Computed values

## monoclinic Ag3Fr2Cl5 [C2/m], at the lattice parameters of Fr2Na3Cl5
HSE06 results
calculated smallest direct gap: 3.652 eV

## monoclinic Ca5SrO6 [C2/m], -0.5% (001) biaxial strain
PBEsol results
calculated smallest direct gap: 3.689 eV

## orthorhombic Al2In3P3As2 [Imm2], under biaxial strain of +2% in the (001) plane, other dimensions fixed
PBEsol results
calculated smallest direct gap: 0.622 eV

## rhombohedral Al2In2Sc3N7 [R-3m], +1% (0001) biaxial strain
HSE06 results
calculated smallest direct gap: 2.369 eV
energy relative to the unstrained cell: 3.476 meV/atom
mean in-plane stress, positive in tension: 5.093 GPa

## rhombohedral ordered AlAs0.2Sb0.8 [R3m]
mBJ results
calculated smallest direct gap: 1.075 eV

## tetragonal Ga2MgSiN4 [I-42m], under biaxial strain of +3% in the (001) plane, other dimensions fixed
MVS results
calculated smallest direct gap: 3.349 eV

## Zn5STe4 [R3m], +3.38% shear strain between [11-20] and [0001]
HSE06 results
calculated smallest direct gap: 1.450 eV
energy relative to the unstrained cell: 2.155 meV/atom
shear stress: 0.752 GPa

## orthorhombic Cd3STe2 [Imm2], -1% (001) biaxial strain
HSE06 results
calculated smallest direct gap: 1.345 eV
energy relative to the unstrained cell: 0.900 meV/atom
mean in-plane stress, positive in tension: -0.457 GPa

## monoclinic PbBeS2 [C2/m]
optB88-vdW results
calculated smallest direct gap: 1.077 eV

## CaO (calcia), [110], [001] shear strain component = +5.4%
LDA results
calculated smallest direct gap: 3.660 eV
experiment: unstrained CaO (NaCl structure, Fm-3m): smallest direct gap = 6.88 eV (2 K, at X)

## rhombohedral Ag3Rb2FrP2 [R-3m]
MS0 results
calculated smallest direct gap: 1.630 eV

## CsPbSb [P63mc]
LDA results
calculated smallest direct gap: 0.624 eV

## Ga4C3 [R-3m], +1.6% biaxial strain in the (0001) plane
evGW0@PBEsol results
calculated smallest direct gap: 1.903 eV

## trigonal Zn2CaP2 [P-3m1], uniaxially strained by +4.5% along [11-20]
rVV10 results
calculated smallest direct gap: 0.684 eV

## trigonal ordered WSe1.5Te0.5 [P3m1]
M06-SX results
calculated smallest direct gap: 1.601 eV

## monoclinic Sn7GeAs8Se8 [P2]
DD-r²SCANH results
calculated smallest direct gap: 2.182 eV

## K2PbBr4 [C2/m]
rev-vdW-DF2 results
remark: doubtful: it relaxed to a cell whose proportions differ from the given one's by over 8%
calculated smallest direct gap: 3.017 eV

## tetragonal SiO2 (silicon(IV) oxide) [I-4]
MN12-SX results
calculated smallest direct gap: 7.176 eV
experiment: SiO2 (P42/mnm): optical gap = 8.75 eV (single crystal, 290 K, optical absorption threshold)

## ilmenite-type zinc metatitanate [R-3]
HSE06 results
calculated smallest direct gap: 4.796 eV
experiment: band gap = 3.1 eV

## tetragonal In2LiAsTe2 [I-4m2]
M08-SO results
calculated smallest direct gap: 2.480 eV

## orthorhombic P2Se5 (diphosphorus pentaselenide) [Fdd2]
TASK results
calculated smallest direct gap: 2.078 eV

## tetragonal Li2BeBr4 [I-42m]
HSE06 results
calculated smallest direct gap: 6.370 eV

## cubic TiNH [F-43m]
B1WC results
calculated smallest direct gap: 1.377 eV

## Al2BPAs2 [P3m1], -1% biaxial strain in the (0001) plane
HSE12s results
calculated smallest direct gap: 1.161 eV